Calculated properties

- Ca3 Ga3 Ge2 Pd1 (P-62m): DFT-r2SCAN cell length a 6.966 angstrom, c lattice constant 4.354 angstrom, theoretical density 5.274 g/cm3, mean NN distance 2.797 angstrom, shortest center-to-vertex distance in the Ca coordination polyhedron 2.940 angstrom, largest Ca–ligand distance in the first coordination shell 3.607 angstrom
- O8 Ta2 Ti1 Zr1 (P2/m), under 7.5 GPa: DFT-r2SCAN cell length a 4.752 angstrom, unit-cell parameter b 3.088 angstrom, c lattice constant 9.425 angstrom, theoretical density 7.550 g/cm3, mean NN distance 1.996 angstrom, average of the 6 shortest interatomic distances from the Zr site 2.073 angstrom
- HfGa2-type TiAl<sub>2</sub>: DFT-r2SCAN cell length a 3.949 angstrom, c lattice constant 24.14 angstrom, theoretical density 3.592 g/cm3, mean NN distance 2.726 angstrom, shortest center-to-vertex distance in the Ti coordination polyhedron 2.729 angstrom, largest Ti–ligand distance in the first coordination shell 3.008 angstrom [expt.: a = 3.967, c = 24.297 Å, density = 3.512 g/cm³ (X-ray density)]
- C<sub>3</sub>H<sub>6</sub>NSb (C2/c): r2SCAN+D3(BJ) cell length a 10.79 angstrom, theoretical density 2.302 g/cm3, mean NN distance 1.197 angstrom, cell angle beta (conventional cell) 108.9 degrees, shortest center-to-vertex distance in the H coordination polyhedron 1.086 angstrom, largest H–ligand distance in the first coordination shell 1.088 angstrom [expt.: a = 11.313, b = 6.175, c = 16.701 Å (single crystal, 173 K, single-crystal X-ray diffraction, on the paper's own axes)]
- C<sub>16</sub>H<sub>11</sub>ClO (P1): r2SCAN+D3(BJ) cell length a 3.826 angstrom, unit-cell parameter b 6.416 angstrom, c lattice constant 12.08 angstrom, theoretical density 1.472 g/cm3, mean NN distance 1.168 angstrom, shortest center-to-vertex distance in the Cl coordination polyhedron 1.735 angstrom [expt.: a = 3.865, b = 6.523, c = 12.17 Å (single crystal, 100 K, single-crystal X-ray diffraction, on the paper's own axes)]
- Ag1 In1 Se1 Te1 (R3m): DFT-r2SCAN cell length a 4.483 angstrom, c lattice constant 21.58 angstrom, theoretical density 5.693 g/cm3, mean NN distance 2.717 angstrom, shortest center-to-vertex distance in the Te coordination polyhedron 2.691 angstrom, largest Te–ligand distance in the first coordination shell 2.741 angstrom
- Rh1 Ti2 (I4/mmm), under 10 GPa: DFT-r2SCAN cell length a 3.002 angstrom, c lattice constant 9.609 angstrom, theoretical density 7.621 g/cm3, mean NN distance 2.635 angstrom, shortest center-to-vertex distance in the Ti coordination polyhedron 2.635 angstrom, largest Ti–ligand distance in the first coordination shell 3.243 angstrom [expt.: Rh1 Ti2 (MoSi2 type, I4/mmm) at ambient pressure: a = 3.078, c = 9.882 Å; Rh1 Ti2 (phase not stated) at ambient pressure: density = 6.76 g/cm³]
- C<sub>6</sub>H<sub>16</sub>Cu<sub>2</sub>N<sub>2</sub>O<sub>12</sub> (P-1), under 1.5 GPa: r2SCAN+D3(BJ) (remark: doubtful: two programs disagree under rVV10) cell length a 6.536 angstrom, c lattice constant 7.719 angstrom, ΔV/V<sub>0</sub> -6.686 %
- C40 TiSi2 (P6222): DFT-r2SCAN cell length a 4.705 angstrom, c lattice constant 6.561 angstrom, theoretical density 4.120 g/cm3, mean NN distance 2.564 angstrom, shortest center-to-vertex distance in the Si coordination polyhedron 2.553 angstrom, largest Si–ligand distance in the first coordination shell 2.759 angstrom [expt.: TiSi2 (C54, Fddd): density = 4.04 g/cm³; TiSi2 (P6422): a = 4.69, c = 6.49 Å (film, Bragg-Brentano X-ray diffraction)]
- Mo2 N5 W3 (Cm), (001) in-plane biaxial strain of +0.5%: DFT-r2SCAN cell length a 12.57 angstrom, unit-cell parameter b 2.879 angstrom, c lattice constant 5.711 angstrom, theoretical density 13.16 g/cm3, mean NN distance 2.166 angstrom, shortest center-to-vertex distance in the N coordination polyhedron 2.141 angstrom
- Ga1 S1 Te1 Tl1 (P3m1), (0001) in-plane biaxial strain of +2%: r2SCAN+D3(BJ) cell length a 4.080 angstrom, c lattice constant 16.41 angstrom, theoretical density 6.090 g/cm3, mean NN distance 2.620 angstrom, shortest center-to-vertex distance in the Tl coordination polyhedron 2.609 angstrom, largest Tl–ligand distance in the first coordination shell 2.849 angstrom
- C1 Ge3 Pb2 (Cm): DFT-r2SCAN cell length a 13.44 angstrom, unit-cell parameter b 4.048 angstrom, c lattice constant 5.847 angstrom, theoretical density 7.423 g/cm3, mean NN distance 2.270 angstrom, cell angle beta (conventional cell) 115.0 degrees